Simulation summary

Crystal, Symmetry, Case, Theory, Remark, Result, measured
LiRhAl2, Fm-3m, "neutral Al antisite on the Rh site, 32-atom cell", r2SCAN, -, electronic DOS in a window of about ±0.4 eV centered on the Fermi energy 0.295 states/eV per atom, -
"(010) silver(II,III) oxide surface", P21/c, 9.2 Å film, PBEsol, -, mean nearest-neighbour distance 2.001 Å; film thickness (nucleus to nucleus) 7.826 Å; shortest interatomic distance d_min 1.975 Å, -
(110) zinc-blende cadmium sulphide surface, F-43m, 6.3 Å film, HSE06@PBE, -, calculated band gap 2.60 eV, "bulk CdS (cubic, F-43m): band gap 2.5 eV (298 K)"
CsK2RbI2Br2, I-4m2, -, PBE, doubtful, m_h* (harmonic average over directions) 1.134 m0, -
TiVO4, P21/m, -, revTPSS, -, magnetic moment 0.17 Bohr magnetons per atom, -
(11-20) ilmenite-type magnesium metasilicate surface, -, 9.6 Å film, PBE, -, electron affinity 3.19 eV, -
AlB2-type TiB2, P6/mmm, "Sc substituting for Ti, 1 in 8", PBEsol, -, energy of substitution 0.72 eV, -
MoReS4, Pmmn, -, rev-vdW-DF2, -, electronic DOS in a window of about ±0.4 eV centered on the Fermi energy 0.419 states/eV per atom, -
(111) body-centered cubic gold surface, -, 4.8 Å film, PBE, doubtful, electronic DOS in a window of about ±0.2 eV centered on the Fermi energy 0.220 states/eV per atom, -
SrCaNi4As4, C2/m, -, WC, -, electronic DOS in a window of about ±0.2 eV centered on the Fermi energy 0.520 states/eV per atom, -
cesium tetrachloropalladate(II), P4/mmm, "In-on-Pd substitution, 1 in 4", r2SCAN, -, net spin magnetization integrated over the cell 1 μB; largest local magnetic moment (spin contribution) 0.332 μB, -
(010) GaAlSb2 surface, Cm, 8.8 Å film, HSE06@PBE, -, electron affinity 3.73 eV, -
Na4Ag3AuTe2Se2, Fmm2, -, PBEsol, doubtful: the cell and its end members may not have kept one structure, "energy of mixing ΔE_mix (reference states: Na2Ag2TeSe and Na2Au2TeSe, both in space group P4mm) -3.130 meV atom⁻¹", -
Ga2TeSe, R3m, "2D sheet, 1 layer", PET-OMat-S+D3(BJ) (machine-learned potential), -, formation energy from the elements -0.34 eV/atom, -
fcc Ir, Fm-3m, "(001) surface, 5.8 Å film", PBEsol, -, mean nearest-neighbour distance 2.648 Å; film thickness (nucleus to nucleus) 3.659 Å; shortest interatomic distance d_min 2.648 Å, -
MnZnSe2, P3m1, -, LDA, doubtful: it includes the strain energy of another functional's geometry, formation energy from the elements -0.43 eV/atom, -
Si2CGe, Pm, -, GFN1-xTB (tight binding), -, electronic DOS in a window of about ±0.4 eV centered on the Fermi energy 0.083 states/eV per atom, -
(0001) rh-indium(III) oxide surface, -, 9.7 Å film, PBE+D3, doubtful: it includes the strain energy of another functional's geometry, E_surf 1.42 J/m2, -
Mo2S3Se, P21/m, "2D sheet, 3 layers", r2SCAN+rVV10, -, m_h* (harmonic average over directions) 0.880 m0, -
Al3InGa2P3As3, Cm, -, r2SCAN, doubtful: it includes the strain energy of another functional's geometry, formation energy from the elements -0.55 eV/atom, -
TiMoSe4, P-6m2, "As substituting for Se (next to 3 Mo), 6.25% As", RPBE, -, electronic DOS in a window of about ±0.4 eV centered on the Fermi energy 0.412 states/eV per atom, -
(0001) C40 vanadium disilicide surface, -, 10.6 Å film, PBEsol, -, mean nearest-neighbour distance 2.475 Å; film thickness (nucleus to nucleus) 8.560 Å; shortest interatomic distance d_min 2.432 Å, -
NbTi3C4, R-3m, "P-on-C substitution (next to 6 Ti), 1 in 16", PET-OMat-S (machine-learned potential), -, energy of substitution 0.76 eV, -
zinc-blende indium(III) arsenide, -, -, PET-OMat-S+D3(BJ) (machine-learned potential), -, volume 28.6 Å3/atom, volume 27.79 Å³/atom (diffraction)
ScGe2SbSe5, P3m1, "2D sheet, 1 layer", HSE06, -, calculated band gap 1.03 eV, -
Zr3Sn, Fm-3m, "neutral Zr antisite on the Sn site, 32-atom cell", PBEsol, -, electronic DOS in a window of about ±0.4 eV centered on the Fermi energy 1.278 states/eV per atom, -
GaAl3N4, P-42m, under -3% of biaxial strain in the (001) plane, HSEsol, -, calculated largest energy gap near the Fermi level 4.384 eV; calculated ε(lowest unoccupied) − ε(highest occupied) 4.384 eV, "Al0.75Ga0.25N (alloy, wurtzite, P63mc): band gap 5.25 eV (film, 300 K, deep-UV photoluminescence)"
cubic Na3SbSe4, I-43m, -, PET-OMat-S (machine-learned potential), -, polycrystalline longitudinal elastic wave velocity v_l 2.335 km s⁻¹; transverse elastic wave velocity in the polycrystal 0.849 km s⁻¹; Debye temperature from elastic constants 95.65 K, -
Cs2CdClF3, Immm, -, PBE+D3(BJ), -, m_h* (harmonic average over directions) 0.901 m0; highest Γ-point phonon frequency of the simulation cell 331.2 cm-1, -
(001) rutile germania surface, -, 5.8 Å film, revTPSS, doubtful: it includes the strain energy of another functional's geometry, E_surf 1.46 J/m2, -
digallium tritelluride, Cc, -, PBE, -, VRH shear modulus G 14.51 GPa; Young's modulus E in the Hill approximation 35.17 GPa; polycrystalline longitudinal elastic wave velocity v_l 2.758 km s⁻¹; transverse elastic wave velocity in the polycrystal 1.667 km s⁻¹; Debye temperature from elastic constants 170.7 K, "Ga2Te3 (zinc-blende, F-43m): Debye temperature 245 K (polycrystal, from elastic constants, sound velocities)"
PtAgCuZn, Pmm2, -, r2SCAN, -, cell parameter a 2.778 Å; cell length b 3.835 Å; c 5.425 Å, -